Calculated properties

## Ti$_{3}$SnO$_{8}$ (titanium tin oxide) in #3, neutral vacancy on the O sublattice (VO), oxygen chemical potential at its upper limit
r2SCAN results
ΔE$_{f}$: 4.0 eV

## inverse perovskite InSc$_{3}$N, (100) surface
r2SCAN results
remark: on the Sc2N side of (100), with the saddle 0.07 eV below the gas
E$_{a}$(H$_{2}$(g) dissociative adsorption, r2SCAN): 0 eV

## Ga$_{2}$AsSe in #123
r2SCAN results
bulk modulus B$_{0}$: 77 GPa

## half-Heusler SnPtZr
r²SCAN+rVV10 results
mean atomic volume: 21 A^3/atom

## chalcopyrite AlCuSe$_{2}$
HSE06+D3 results
mean atomic volume: 21 A^3/atom
measured: volume = 21.54 Å³/atom (diffraction)

## HfFeGe (hafnium iron germanide) in #189
r2SCAN results
average energy of a set of vacancies: 1.89 eV

## MgZn$_{3}$Te$_{4}$ (magnesium zinc telluride) in #121
r2SCAN results
calculated smallest valence-to-conduction band separation at the same k-point: 1.98 eV
measured: MgZn3Te4 (alloy, F-43m): band gap = 2.4 eV (UV-vis-NIR transmittance)

## MnZr$_{23}$N$_{12}$ (manganese zirconium nitride) in #25, treated as non-magnetic
r2SCAN results
E$_{form}$: -1.3 eV/atom

## η-Co$_{2}$Mo$_{4}$C
r2SCAN results
magnetic moment per atom: 0.3 μ_B/atom

## V$_{2}$Ru$_{3}$Be intermetallic in #164, (11$\bar{2}$2) surface
r2SCAN results
surface energy: 3.3 J m-2

## BiPdS in P213
r²SCAN+rVV10 results
shear modulus G: 34 GPa
modulus of elasticity in tension: 91 GPa

## Ca$_{2}$Zn$_{5}$Si (calcium zinc silicide) in #38, (110) surface
r2SCAN results
surface energy: 1.0 J m-2

## LiLaBi$_{2}$ intermetallic in #129
r²SCAN+rVV10 results
E$_{form}$: -0.9 eV/atom

## GdScO$_{2}$ (gadolinium scandium oxide) in #166
r2SCAN results
mean atomic volume: 17 A^3/atom

## Cr$_{2}$Rh$_{2}$N (chromium rhodium nitride) in #166, (0001) surface
r2SCAN results
r²SCAN adsorption energy E$_{ads}$ of molecularly adsorbed H$_{2}$: -0.26 eV

## Mg2Cu in Fddd
r2SCAN results
mean atomic volume: 18 A^3/atom
measured: volume = 18.22 Å³/atom (diffraction)

## SnZnCu$_{2}$Te$_{3}$Se in #1
the study of doping limits (r²SCAN+rVV10, against HSE06's band edges) results
p-type pinning energy relative to the VBM: -0.16 eV
n-type Fermi-level pinning position below the conduction band edge: 0.201 eV

## InGa$_{2}$As$_{3}$ (indium gallium arsenide) in #9
r2SCAN results
electronic contribution to the dielectric constant from r2SCAN: 12.05

## NaGaP (sodium gallium phosphide) in #12
the study of doping limits (r²SCAN+rVV10, against HSE06's band edges) results
p-type pinning energy relative to the VBM: -0.33 eV
n-type Fermi-level pinning position below the conduction band edge: -0.09 eV

## TiN$_{4}$O$_{12}$ in #14
r²SCAN+rVV10 results
depth of the hole polaron level: 2.98 eV
self-trapping energy of the hole polaron: 1.063 eV

## Sr$_{2}$PdAl$_{2}$ intermetallic in #15, (310) surface
r2SCAN results
work function: 3.1 eV

## Zn$_{8}$Se$_{7}$S in #216, O replacing S (OS)
the study of a defect (r²SCAN, against HSE06's band edges) results
defect formation energy (DFE) with E$_{F}$ at the center of the band gap, under defect-favoring growth conditions: 0.99 eV
formation energy of the defect on its preferred site (Fermi level at midgap, most favourable chemical potentials): 0.99 eV

## N$_{6}$S$_{5}$ in #15
GW (G0W0 from r²SCAN) results
calculated band gap: 4.1 eV

## Ca$_{2}$MnF$_{6}$ (calcium manganese fluoride) in #164
r²SCAN+U results
E$_{form}$: -3.8 eV/atom